Computed values

In experiments on NdMg5Ni (Cmcm), the volume is 22.02 Å³/atom (293 K, diffraction). When NdMg5Ni in Cmcm is calculated with r2SCAN, the V/N is 21.9 A^3/atom. When RaTe2 in C2/c is calculated with r2SCAN+rVV10, the V/N is 43.2 A^3/atom. We ran r2SCAN on Ca4PdAgAu2 in R-3m and found that its V/N is 23.3 A^3/atom. We ran r2SCAN on K2LiFeH6 in P-3m1 and found that its V/N is 13.1 A^3/atom. When YCuSb in P-6m2 is calculated with r2SCAN, the V/N is 22.1 A^3/atom. When Mn2Ru3Ga in Cmmm is calculated with r2SCAN, the V/N is 13.4 A^3/atom. When Y3RhPt2AlSn2 in Amm2 is calculated with r2SCAN, the V/N is 20.8 A^3/atom. We ran r2SCAN on Y6NiAl2 in P-62m and found that its V/N is 26.6 A^3/atom. When Ca2Pd3Ga2 in C2/m is calculated with r2SCAN, the V/N is 19.5 A^3/atom. We ran r2SCAN+rVV10 on K6ZnS4 in P63mc and found that its V/N is 28.2 A^3/atom. We ran r2SCAN on EuNb2V2O11 in R-3m and found that its V/N is 14.8 A^3/atom. When CsTlNpSe3 in P21/m is calculated with r2SCAN+rVV10, the V/N is 33.0 A^3/atom. When CuAgAu2 in P4/mmm is calculated with r2SCAN, the V/N is 15.9 A^3/atom. We ran r2SCAN+U on Sr2ScNpO6 in P21/c and found that its V/N is 14.2 A^3/atom. Experiment gives Rb2KScF6 (P21/c) a volume of 18.17 Å³/atom (150 K, diffraction). We ran r2SCAN on monoclinic Rb2KScF6 and found that its V/N is 18.2 A^3/atom. When YCoF7 in P21/c is calculated with r2SCAN+U, the V/N is 12.7 A^3/atom. We ran r2SCAN on YIrSbO in P4/nmm and found that its V/N is 18.4 A^3/atom. When La2TaS6 in P21/c is calculated with r2SCAN, the V/N is 23.4 A^3/atom. When Cs2LiGdCl6 elpasolite is calculated with r2SCAN+rVV10, the V/N is 28.4 A^3/atom. We ran r2SCAN+U on Sr4CoFeO8 in Cmmm and found that its V/N is 13.2 A^3/atom. When Ni4IrZn5 in P4/mmm is calculated with r2SCAN, the V/N is 12.0 A^3/atom. We ran r2SCAN+rVV10 on CdSnGe2Cl8 in P-1 and found that its V/N is 27.1 A^3/atom. When PSeS3 in P21/c is calculated with r2SCAN+rVV10, the V/N is 26.0 A^3/atom. We ran r2SCAN on La2Rh3Ge in R-3m and found that its V/N is 19.0 A^3/atom.